Calculated properties

Calculations on rhombohedral SrIrZn2 in R3m with SevenNet-l3i5 (machine-learned potential) (remark: without LO-TO splitting) yield a highest zone-center phonon of 224 cm-1.
With DFT (r2SCAN), we obtain for tetragonal In4Co in I4/m (lattice parameters set to Mg4Co values) (remark: without LO-TO splitting) a highest zone-center phonon of 207 cm-1.
With DFT (r2SCAN), we obtain for 9R-BaRuO3 ([1-100]–[11-20] shear strain: +1.8%) (remark: without LO-TO splitting) a highest zone-center phonon of 645 cm-1. In experiments on unstrained BaRuO3 (9-layer polytype, R-3m), the highest zone-centre phonon is 625 cm⁻¹ (single crystal, 300 K, Raman scattering).
With SevenNet-l3i5 (machine-learned potential), we obtain for orthorhombic WMoIrCo in Pmmm (lattice parameters set to WMoIrPt values) (remark: without LO-TO splitting) a highest zone-center phonon of 146 cm-1.
Calculations on Ti3NiPd2Ge3 in Amm2 with DFT (PBEsol) (remark: without LO-TO splitting) yield a highest zone-center phonon of 286 cm-1.
With hybrid DFT (HSE06), we obtain for TaWMo4 in Cmmm (-3% biaxial strain in the (010) plane, other dimensions held) (remark: without LO-TO splitting) a highest zone-center phonon of 311 cm-1.
With hybrid DFT (HSE06), we obtain for Ti2NbV2Fe in C2/m (-1.5% biaxial strain in the (100) plane) (remark: without LO-TO splitting) a highest zone-center phonon of 401 cm-1.
With DFT (PBEsol), we obtain for orthorhombic In4PAsSb2 in Pmm2 (remark: without LO-TO splitting) a highest zone-center phonon of 279 cm-1.
Calculations on tetragonal Co5SbTe2 in I4/mmm with rVV10 (remark: without LO-TO splitting) yield a highest zone-center phonon of 264 cm-1.
With DFT (PBEsol), we obtain for tetragonal Sc2TiGaC in P4/mmm (remark: without LO-TO splitting) a highest zone-center phonon of 621 cm-1.
With DFT (r2SCAN), we obtain for trigonal Al3PSb2 in P3m1 (remark: without LO-TO splitting) a highest zone-center phonon of 438 cm-1.
Calculations on TaSnSSe3 in P3m1 (+3% shear strain between [11-20] and [1-100]) with r2SCAN+D3(BJ) (remark: without LO-TO splitting) yield a highest zone-center phonon of 328 cm-1.